{"formula": "chalcopyrite magnesium silicon arsenide", "case": "(100) plane strained biaxially by -1.5%", "xc": "r2SCAN0", "calculated minimum vertical band gap [eV]": 2.556, "median energy of optical transitions [eV]": 5.798, "measured": "unstrained MgSiAs2 (I-42d): band gap 1.83 eV"}
{"formula": "Ti7Ru", "sg": "I4/mmm, #139", "xc": "DFT (r2SCAN)", "crystal density [g cm⁻³]": 5.535, "mean nearest-neighbour distance [angstrom]": 2.716, "cell parameter a [angstrom]": 4.495, "cell parameter along the c axis [angstrom]": 12.95, "mean first-shell distance at the Ti site [angstrom]": 2.909}
{"formula": "Bi4As2Se3", "sg": "P-3m1, #164", "xc": "MACE-MPA-0+D3(BJ) (machine-learned potential)", "remark": "without LO-TO splitting", "maximum zone-center phonon frequency (no LO-TO splitting) [cm⁻¹]": 164}
{"formula": "LiSnNO", "sg": "Pmmn, #59", "case": "in the unit cell of LiTiNO", "xc": "DFT (LDA)", "calculated bandgap [eV]": 2.17}